Q: What does PBE give for a (100)-oriented surface of tetragonal WO<sub>3</sub> (space group P4/ncc) (13.4 Å film)?
A: The ionization energy is 8.61 eV.

Task: estimate the LDA result for YTaC<sub>2</sub> (yttrium tantalum carbide) (space group R-3m).
Answer: density of states within about 0.2 eV of the Fermi level 0.172 states/eV per atom

Q: What does LDA give for a two-dimensional crystal of Sb<sub>2</sub>S<sub>3</sub> (space group C2/m) (2 layers)?
A: The ionization energy is 5.93 eV.

Task: estimate the RPBE result for TaNbN<sub>2</sub> (tantalum niobium nitride) (space group P321) (remark: doubtful).
Answer: density of states within about 0.4 eV of the Fermi level 0.129 states/eV per atom

Q: What does PBEsol give for the (010) face of lanthanum mercury lead silicide La2HgPbSi2 (space group Imm2) (4.6 Å slab)?
A: The density of states within about 0.2 eV of the Fermi level is 0.536 states/eV per atom.

Q: What does PBEsol give for Si substituting for As in Al2AsSb (space group Pmn21) (1 in 8)?
A: The lattice constant a is 4.175 Å, the lattice constant b is 8.388 Å, the lattice constant c is 5.923 Å, the mean distance from the doped site to its 4 nearest neighbours is 2.436 Å and the change in volume per atom is -0.059 %.

Q: What does SevenNet-l3i5 (machine-learned potential) give for the Pb3SSeTe(100) surface (space group I4mm) (6.5 Å slab)?
A: The surface energy is 0.35 J/m2.

Q: What does PBE+D3(BJ) give for a neutral Al vacancy (site 1 of 2) in GaAl2P3 (space group P3m1) (24-atom cell)?
A: The net spin moment of the cell is 1.094 μB and the largest spin moment on one atom is 0.157 μB.

Q: What does PBEsol give for the sodium bismuth tetrafluoride(11-20) surface (space group #166) (6.2 Å slab) (remark: doubtful: it includes the strain energy of another functional's geometry)?
A: The surface energy is 0.33 J/m2.

Q: What does r2SCAN give for the neutral point defect V<sub>Hf</sub> in a sheet of Hf<sub>2</sub>SnS<sub>6</sub> (hafnium tin sulfide) (27-atom cell) (remark: doubtful)?
A: The ionization energy is 6.72 eV.

Task: estimate the r2SCAN result for Ga2AsN (space group P-4m2) (remark: doubtful: it includes the strain energy of another functional's geometry).
Answer: energy of mixing from GaAs and GaN in the F-43m structure 343.2 meV/atom

Q: What does PBEsol give for a (100)-oriented surface of Ni<sub>4</sub>GeSi (space group Pmn2<sub>1</sub>) (7.5 Å film)?
A: The work function is 5.01 eV.

Q: What does rev-vdW-DF2 give for the neutral point defect V<sub>W</sub> in WMoSe<sub>2</sub>Te<sub>2</sub> (space group P-6m2) (24-atom cell, from the pure elements)?
A: The defect formation energy is 4.37 eV.

Task: estimate the PBEsol result for a (001)-oriented surface of monoclinic Ag<sub>2</sub>CO<sub>3</sub> (9.8 Å film).
Answer: surface energy 0.34 J/m2

Task: estimate the PBE result for the point defect Hg<sub>Ga</sub> (site 1 of 2) in Ga<sub>2</sub>Al<sub>3</sub>Sb<sub>4</sub>As (space group R3m) (25% Hg).
Answer: lattice constant a 4.328 Å, lattice constant c 53.96 Å, mean distance from the doped site to its 4 nearest neighbours 2.836 Å and change in volume per atom 1.426 %

Q: What does PBEsol give for Ti<sub>2</sub>ZnSi (titanium zinc silicide) (space group Pmmm)?
A: The density of states within about 0.2 eV of the Fermi level is 0.773 states/eV per atom, the shear modulus (Hill average) is 62.22 GPa, the Young's modulus (Hill average) is 162.6 GPa, the Poisson's ratio (Hill average) is 0.306, the longitudinal speed of sound in a polycrystal is 6.392 km/s and the transverse speed of sound in a polycrystal is 3.376 km/s.

Task: estimate the HSE06@PBE result for a (010)-oriented surface of InGaS<sub>3</sub> (indium gallium sulfide) (space group Cm) (7.6 Å film).
Answer: calculated smallest direct gap 2.620 eV
Measurements on bulk InGaS3 (P61) find a band gap of 2.73 eV (imaging spectroscopic ellipsometry).

Q: What does HSE06@PBE give for a two-dimensional crystal of GeSb<sub>2</sub>Te<sub>4</sub> (remark: doubtful)?
A: The electron affinity is 4.03 eV.

Q: What does BLYP give for the neutral point defect V<sub>Cu</sub> in AgCuGa<sub>2</sub>Se<sub>4</sub> (silver copper gallium selenide) (space group I-4) (32-atom cell, from the pure elements) (remark: doubtful: it includes the strain energy of another functional's geometry)?
A: The defect formation energy is -0.24 eV.

Task: estimate the revPBE result for a (110)-oriented surface of CdGeP<sub>2</sub> chalcopyrite (10.1 Å film).
Answer: electron affinity 4.19 eV
When CdGeP2 (chalcopyrite, I-42d) is measured, the electron affinity is 3.98 eV.

Task: estimate the PW91 result for a two-dimensional crystal of InAlSeTe (remark: doubtful).
Answer: ionization energy 5.01 eV

Task: estimate the PBE result for BaZnO2 (space group P3121).
Answer: volume 17.6 Å³/atom
As measured, it has a volume of 17.00 Å³/atom (diffraction).

Task: estimate the PBEsol result for InAlGa2PAs3 (space group Pm).
Answer: volume 23.3 Å³/atom

Task: estimate the LDA result for Sn<sub>3</sub>PbS<sub>4</sub> (tin lead sulfide) (space group Pm-3m).
Answer: volume 23.4 Å³/atom

Q: What does PBE give for In<sub>4</sub>AlAs<sub>5</sub> (indium aluminum arsenide) (space group R3m)?
A: The energy of formation is -0.27 eV/atom.

Q: What does LDA give for a (001)-oriented surface of InGaBi<sub>2</sub> intermetallic (space group P-4m2) (19.0 Å film) (remark: doubtful: the k-mesh, or the interpolation on it, may be too coarse)?
A: The work function is 4.60 eV.

Task: estimate the LDA result for a (010)-oriented surface of Ni<sub>2</sub>GeSi (space group Pmc2<sub>1</sub>) (11.5 Å film).
Answer: density of states within about 0.2 eV of the Fermi level 0.528 states/eV per atom

Task: estimate the PBEsol result for Ti<sub>2</sub>Mo<sub>3</sub> intermetallic (space group C2/m).
Answer: energy of formation -0.09 eV/atom

Task: estimate the SevenNet-0 (machine-learned potential) result for BaSiN<sub>2</sub> (space group Cmce).
Answer: energy of formation -1.19 eV/atom

Task: estimate the HSE06@PBE result for Tl<sub>2</sub>SnCl<sub>6</sub> (thallium tin chloride) (space group Fm-3m).
Answer: calculated band gap 3.73 eV

Q: What does PBE0@PBE give for the neutral point defect V<sub>Se</sub> (next to 2 Bi and 4 Sb) in a sheet of BiSb<sub>3</sub>Se<sub>2</sub>Te<sub>4</sub> (20-atom cell)?
A: The electron affinity is 3.70 eV.

Q: What does LDA give for a (11-20)-oriented surface of SnGeSTe (space group R3m) (8.2 Å film) (remark: doubtful: it includes the strain energy of another functional's geometry)?
A: The surface energy is 0.37 J/m2.